Calculated properties

| Compound | Space group | Method | Remark | Magnetic moment [μB per atom] | experiment |
|---|---|---|---|---|---|
| Li2BC5 | P2/m | GGA-PBE | - | 0.0 | - |
| Cs5TlPo2S | Amm2 | optB86b-vdW | - | 0.0 | - |
| CoPa2O6 | P-3m1 | r²SCAN+U | - | 0.0 | - |
| Eu2MgWO6 | P21/c | GGA-PBE | - | 0.0 | - |
| Mn6GeSbO12 | R3 | r2SCAN meta-GGA | the magnetic order is undecided | 0.3 | - |
| Rb4TeO5 | I4 | r²SCANh | - | 0.0 | - |
| Fr4TlBr5 | R-3m | r²SCAN+rVV10 | - | 0.0 | - |
| Lu3SeSF5 | R3m | r²SCAN+rVV10 | - | 0.0 | - |
| LiSrIrIn4 | P4/mmm | r2SCAN meta-GGA | - | 0.0 | - |
| Sr3Pr4O9 | R3 | r2SCAN meta-GGA | 4f moments left out | 0.0 | - |
| NiCrO(AsO4) | C2/c | HSE06 hybrid DFT | - | 0.1 | - |
| CrVO3(OH) | Pm | r²SCAN+U | - | 0.6 | - |
| MoFeGa4 | F222 | r2SCAN meta-GGA | - | 0.3 | - |
| Lu2Ru3Zn3 | R-3m | r2SCAN meta-GGA | - | 0.0 | - |
| Mn4Ni3Be5 | P-6m2 | r2SCAN meta-GGA | - | 0.0 | - |
| LiLuMo2O8 | P2 | r2SCAN meta-GGA | - | 0.0 | - |
| FeOF | Pna21 | r²SCAN+rVV10 | - | 0.0 | - |
| NaCa2Si3O8(OH) | P-1 | r2SCAN meta-GGA | - | 0.0 | - |
| LiFe6Sn2Ge4 | P6/mmm | r2SCAN meta-GGA | - | 0.0 | - |
| TlAgSnTe4 | I-4 | r²SCAN+rVV10 | - | 0.0 | - |
| MnRhP | Pnma | GGA-PBE | - | 1.0 | MnRhP (P-62m): saturation moment per atom 1 μB (4.2 K, magnetization) |
| matlockite (PbClF) | - | r2SCAN meta-GGA | - | 0.0 | - |
| NaCuSe | P4/nmm | optB86b-vdW | - | 0.0 | - |
| PrOI | P4/nmm | optB86b-vdW | 4f moments left out | 0.0 | - |
| ZrWCo4Ga2 | I41/amd | r2SCAN meta-GGA | - | 0.5 | - |
| Li4H(NH2)3 | Pmm2 | HSE06 hybrid DFT | - | 0.0 | - |
| KCuO2 | Cmcm | r²SCAN+rVV10 | - | 0.0 | - |
| BiAsI3Br3 | P-1 | r²SCAN+D4 | - | 0.0 | - |
| ThCl2F2 | P2/c | r²SCAN+rVV10 | - | 0.0 | - |
| Li2CaAs2 | I4/mmm | r2SCAN meta-GGA | - | 0.0 | - |
| MnNi2 | Fd-3m | GGA-PBE | - | 0.0 | - |
| NaGaMo2O8 | P-3m1 | r2SCAN meta-GGA | - | 0.0 | - |